First-principles data

1. monoclinic Ag₄GeS₄Se₂Si (space group Cm): SCAN (remark: doubtful: it includes the strain energy of another functional's geometry) formation energy per atom -0.32 eV/atom
2. monoclinic BHf (space group P2₁/m): BEEF-vdW volume 13.0 Å³ per atom
3. orthorhombic AlGeSiZr₂ (space group Imm2): PET-OMat-S (machine-learned potential) volume 17.9 Å³ per atom
4. rhombohedral Mg₂O₆SiSn (space group R3): rigid-ion Morse (force field) G_H 74.29 GPa, E_VRH 193.5 GPa, highest zone-center phonon frequency of the computed cell 830.1 cm-1, ν (Hill average) 0.302, longitudinal sound velocity v_l (polycrystalline) 7.477 km s⁻¹, aggregate shear-wave velocity V_S 3.980 km s⁻¹
5. AuAgZnIn (space group F-43m): r2SCAN density 11.38 g/cm³, mean NN distance 2.843 Å, cell parameter a 6.565 Å, ⟨d_NN⟩ (Au site, 8-fold coordination) 2.843 Å
6. monoclinic Al₂As₃In₄NSb₂ (space group Pm): PBEsol+D3(BJ) (remark: doubtful: it includes the strain energy of another functional's geometry) formation energy per atom -0.01 eV/atom
7. tetragonal ordered Sc₀.₅Al₀.₅N (space group I4₁/amd), under an applied pressure of 8 GPa: TM calculated bandgap 0.93 eV
8. In4PSb3 (space group R3m), -3% biaxial strain in the (0001) plane: LDA volume 30.2 Å³ per atom
9. orthorhombic La₄O₄Se₃ (space group Amm2): r2SCAN+D3(BJ)-ATM volume 21.0 Å³ per atom [lab value: volume 21.19 Å³/atom (diffraction)]
10. Al2O3 (space group P63/mmc): MACE-MPA-0 (machine-learned potential) lowest Γ-point phonon frequency excluding acoustic modes (imaginary reported as negative) 152.3 cm-1
11. CGaNb₂ MAX phase, (10-10) in-plane biaxial strain of +2.4%: PBEsol volume 14.6 Å³ per atom
12. rhombohedral IOY (space group R-3m): optPBE-vdW volume 24.3 Å³ per atom
13. tetragonal Al₃Rh₄Ti (space group I4/mmm): rVV10 electronic DOS in a window of about ±0.2 eV centered on the Fermi energy 0.679 states/eV per atom
14. orthorhombic CuNb₅ (space group Cmmm): optPBE-vdW volume 17.3 Å³ per atom
15. cubic PdSbV (space group F-43m), under an applied pressure of 2.5 GPa: r2SCAN net spin moment 0.69 μB per atom
16. cubic CrSn₄ (space group Im-3m): LAK (remark: doubtful: it includes the strain energy of another functional's geometry) formation energy per atom 0.30 eV/atom
17. orthorhombic Al₂GaN₃ (space group Imm2), under an applied pressure of 5 GPa: r2SCAN (remark: without LO-TO splitting) highest Γ-point phonon frequency 753 cm-1
18. rhombohedral Mg₂Mn₅STe₆ (space group R3m), at the lattice parameters of Mg₂Zn₅STe₆: PBEsol lowest Γ-point phonon frequency excluding acoustic modes (imaginary reported as negative) 12.87 cm-1
19. triclinic GePt₅ (space group P-1): vdW-DF3-opt2 electronic DOS in a window of about ±0.4 eV centered on the Fermi energy 0.882 states/eV per atom
20. orthorhombic Ag₃Ru₃W₂ (space group Amm2), at the lattice parameters of W₂Ru₃Ir₃: HSE06 electronic DOS in a window of about ±0.2 eV centered on the Fermi energy 0.402 states/eV per atom
21. tetragonal AgGa₄Rh₆Zn (space group I4/mmm): PET-OMat-S (machine-learned potential) G_H 72.60 GPa, E_VRH 190.7 GPa, highest zone-center phonon frequency of the computed cell 237.3 cm-1, mixing enthalpy with respect to P4/mmm Rh₃ZnGa₂ and P4/mmm Rh₃AgGa₂ 10.80 meV per atom, ν (Hill average) 0.313, longitudinal sound velocity v_l (polycrystalline) 5.078 km s⁻¹
22. K2ZnF4 (space group I4/mmm): LDA (remark: doubtful: it includes the strain energy of another functional's geometry) formation energy per atom -2.80 eV/atom
23. Pt7Ni (space group Fm-3m): MEAM (force field) volume 14.6 Å³ per atom
24. triclinic Al₉Ni₂Ti (space group P-1): PBEsol aggregate shear-wave velocity V_S 3.314 km s⁻¹, elastic Debye temperature θ_D 453.1 K
25. beta-cristobalite O₂Si (space group I-42d), (100) in-plane biaxial strain of +4.5%: r2SCAN unit-cell edge length c 7.654 Å, density 1.986 g/cm³, mean NN distance 1.614 Å, d_min(Si–first shell) 1.612 Å, largest Si–ligand distance in the first coordination shell 1.619 Å [lab value: unstrained O2Si (hexagonal quartz-like): density 2.65 g/cm³; unstrained O2Si (β-cristobalite, I-42d): a = 5.07, c = 7.17 Å]
26. Mg2LaAs2 (space group P-3m1): SOGGA electronic DOS in a window of about ±0.2 eV centered on the Fermi energy 0.367 states/eV per atom
27. MgGd3O (space group R-3m): PBEsol cell parameter a 6.801 Å, unit-cell edge length c 8.366 Å, density 7.612 g/cm³, mean NN distance 2.606 Å
28. monoclinic ordered Mo₀.₇₅W₀.₂₅O₃ (space group Cm), under an applied pressure of 4 GPa: HSE06 calculated bandgap 2.32 eV
29. monoclinic Cd₆S₅Te (space group Cm): PBEsol+D3 volume 24.1 Å³ per atom
30. tetragonal CdH₅K₃ (space group I4/mcm): r2SCAN calculated bandgap 3.95 eV
31. tetragonal C₂SiTi (space group P-4m2), +2% strain applied along the [001] axis: PBEsol+DMFT calculated bandgap 0.00 eV
32. tetragonal Cu₂InRh₃ (space group P4/mmm), at the lattice parameters of Rh₃Zn₂In: rev-vdW-DF2 electronic DOS in a window of about ±0.2 eV centered on the Fermi energy 1.204 states/eV per atom, spin polarization around the Fermi energy -26.38 %, maximum spin magnetic moment on a single atom 0.693 μ_B